formula  space group  case  theory  remark  result  experiment
Ag3Sb11  Cm  -  TM  -  volume per atom 31.6 Å³ per atom  -
alpha-titanium  -  under biaxial strain of +1.2% in the (10-10) plane  EAM (force field)  -  volume per atom 17.9 Å³ per atom  unstrained Ti (P63/mmc): volume = 17.66 Å³/atom (diffraction)
MgLi2GeSeS3  P1  -  r2SCAN  -  maximum phonon frequency at Γ (simulation cell) 383.9 cm⁻¹; energy relative to the composition-weighted average of Li2MgGeS4 and Li2MgGeSe4 in their I-4 forms 3.111 meV/atom  -
Zn2RhTa  P4mm  -  PBEsol  -  Debye temperature Θ_D from the average sound velocity 317.9 K  -
MgTiO3  C2/m  -  r2SCAN  -  density 3.473 g/cm3; mean NN distance 1.853 Å; a 12.78 Å; b 3.166 Å; unit-cell parameter c 5.807 Å; β (conventional cell) 101.9 degrees  MgTiO3 (hexagonal, R-3): density = 3.91 g/cm³
GaAlCo3Sr  P63/mmc  -  r2SCAN  -  net spin moment 0.59 μ_B/atom  -
Ni6Te3Se  R3  -  r2SCAN  -  ΔE_f -0.19 eV per atom  -
In3Sc2YSe6  C2/m  -  MACE-MPA-0 (machine-learned potential)  -  G_VRH 23.10 GPa; modulus of elasticity (Hill average) 56.43 GPa; maximum phonon frequency at Γ (simulation cell) 241.8 cm⁻¹; energy relative to the composition-weighted average of ScInSe2 and YInSe2 in their R-3m forms 5.458 meV/atom; VRH Poisson's ratio 0.222; polycrystalline longitudinal sound velocity 3.551 km s⁻¹  -
AgSbS  Pmn21  -  WC  -  electronic DOS in a window of about ±0.2 eV centered on the Fermi energy 0.331 states/eV per atom  -
ZrBi2CaO6  R-3  -  optB88-vdW  -  ΔE_f -2.50 eV per atom  -
V4NbHf  F-43m  -  HSE12s  -  lowest optical phonon frequency at Γ (imaginary shown as negative) 134.7 cm⁻¹  -
InAl4PSb4  R3m  -  MACE-MPA-0 (machine-learned potential)  without LO-TO splitting  highest Γ-point phonon frequency 381 cm⁻¹  -